DFT results

According to r2SCAN+rVV10, MnAl₂Sb₂Te (No. 156) has a volume per atom of 29.7 A^3/atom. At the HSE06 level, Cs₂₈HgZn₇P₁₄ (No. 148) shows a volume per atom of 43.2 A^3/atom. At the r2SCAN level, BeAlB (No. 187) shows a volume per atom of 9.6 A^3/atom. According to r2SCAN, Ca₂YCu₂Si₂Se (No. 166) has a volume per atom of 20.9 A^3/atom. At the r2SCAN level, Hf₄InSnC₂ (No. 187) shows a volume per atom of 17.4 A^3/atom. According to HSE06+D3, InSbTe₃ (No. 62) has a volume per atom of 31.0 A^3/atom. According to r2SCAN, Li₆ScGaN₄ (No. 199) has a volume per atom of 9.7 A^3/atom. At the r2SCANh level, Bi₃TaO₇ (No. 63) shows a volume per atom of 14.3 A^3/atom. At the r2SCAN level, Li7Si2 (P-3m1) shows a volume per atom of 14.8 A^3/atom. At the r2SCAN level, CaCoGa2Al4 (P4/mmm) shows a volume per atom of 17.5 A^3/atom. At the r2SCAN+U level, Ru₂WO₆ (No. 33) shows a volume per atom of 10.5 A^3/atom. As measured, KHoS2 (R-3m) has a volume of 25.39 Å³/atom (303 K, diffraction). According to r2SCAN+rVV10, KHoS₂ (No. 166) has a volume per atom of 25.1 A^3/atom. In the lab, SrSeO3 (P21/m) shows a volume of 15.29 Å³/atom (295 K, diffraction). According to r2SCAN+rVV10, SrSeO3 (P21/m) has a volume per atom of 15.0 A^3/atom. According to r2SCAN, ScSi (scandium monosilicide) (No. 141) has a volume per atom of 18.0 A^3/atom. At the HSE06+D3 level, SrZnTe2 (I-42d) shows a volume per atom of 30.6 A^3/atom. In experiments on GeS (Pnma), the volume is 20.48 Å³/atom (diffraction). At the r2SCAN+rVV10 level, GeS (R-3m) shows a volume per atom of 21.3 A^3/atom.